DFT results

CdMg5S5Se [P3m1] by PBEsol -> B_0 56 GPa
La2O3 [R-3] by PBEsol -> B_0 93 GPa [measured: La2O3 (P-3m1): bulk modulus = 102 GPa (powder, high-pressure X-ray diffraction)]
Ba3Sb2 [P-3m1] by PBEsol -> B_0 29 GPa
AgBaBr6 [R-3m] by r2SCAN -> B_0 21 GPa
ZrSiC2 [P63mc] by vdW-DF2 -> B_0 136 GPa
Cs3Li3Sb2 [R-3m] by LDA -> B_0 15 GPa
Hf2ScZr2 [C2/m] by PET-OMAD-S (machine-learned potential) -> B_0 88 GPa
Al3GaSb2SnTe [Cm] by PET-OMAD-S (machine-learned potential) -> B_0 46 GPa
Cs4Cu3Ag [Pmm2] by PBEsol -> B_0 12 GPa
In3Ti [I4/mmm] by HSE06 -> B_0 84 GPa
ordered AlAs0.25Sb0.75 [Pmm2] by LDA -> B_0 60 GPa
Cs2F5Ni [P4/mmm] by PBEsol -> B_0 26 GPa
AlCuNbNi [P6_3mc] by PBEsol -> B_0 181 GPa
PdSbTa6 [Pm-3] by MACE-MPA-0 (machine-learned potential) -> B_0 231 GPa
Ir10CoNi [I4/mmm] by PET-OMat-S (machine-learned potential) -> B_0 302 GPa
AgCu2O6ScY2 [C2] by MACE-MPA-0+D3(BJ) (machine-learned potential) -> B_0 113 GPa
MoNiTi2 [Fm-3m] by PBEsol -> B_0 183 GPa
AsGeLi [R-3m] by rVV10 -> B_0 39 GPa
MgPb4SeTe4 [C2/m] by PBEsol -> B_0 47 GPa
HNaSe [R-3m] by PBEsol -> B_0 21 GPa
Ca2Rh2Zn [Immm] by PET-OMAD-S (machine-learned potential) -> B_0 82 GPa
As2Ni [C2/c] by PBEsol -> B_0 91 GPa
CuIr [P4mm] by PBEsol -> B_0 248 GPa
Al2C3InNb6 [Cm] by PET-MAD-S 1.6 (machine-learned potential) -> B_0 169 GPa